Computed values

r²SCAN run on K₂MgBr₄ in I4/mmm finished: formation energy = -1.9 eV per atom
HSE06 run on SmVB₄ in Pbam (remark: 4f levels left out) finished: calculated band gap = 0.0 eV
r2SCAN+rVV10 run on Ca₂PI in R3̄m finished: calculated band gap = 1.9 eV
HSE06+D3 run on TlCuI₂ in I4/mcm finished: volume = 29 Å³ per atom
r²SCAN run on Li2SrMo2N4 in R-3m finished: volume = 10 Å³ per atom
r²SCAN run on L12 TiPd₃ in Pm3̄m finished: formation energy = -0.6 eV per atom [measured: TiPd3 (P63/mmc): formation enthalpy -260 kJ/mol]
r²SCAN run on (210) double perovskite Ba₂MgWO₆ surface in Fm3̄m finished: surface energy = 1.2 J/m²
HSE06 run on Er₂(C₂O₄)(HPO₃)₂·4H₂O in P1̄ (remark: 4f levels left out) finished: calculated band gap = 5.6 eV
a calculation of Ce³⁺'s light (PBEsol ΔSCF and a learned potential's force constants) run on Ca2BeF6 in C2/c finished: width of each of Ce³⁺'s two emission bands at 300 K = 254 meV
Our DFT code (r2SCAN) run on ZnTe:As (N_As = 10^16.15 cm⁻³, T_growth = 800 °C, anion share = 0.5) finished: log10 of the holes per cm³ = 17.99, supersaturation = -1.21 eV
Quantum ESPRESSO (PBE, charged gate) run on H|Si4|Cl at −0.2% strain with 16.5×10¹² holes per cm² finished: gate voltage = -1.40 V, capacitance-equivalent thickness = 1.77 nm
GGA-PBEsol run on TiAuAl₂ in P4/mmm finished: formation energy = -0.5 eV per atom
r²SCAN run on (001) PrRuGe surface in P4/nmm finished: work function = 2.4 eV
r2SCAN+rVV10 run on Tl₂CdCl₄ in C2/c finished: formation energy = -1.3 eV per atom
HSE06+D3 run on TlAlSi₂As₄ in Ima2 finished: formation energy = 0.0 eV per atom
r²SCAN run on V2Si2O9 in C2/c finished: volume = 12 Å³ per atom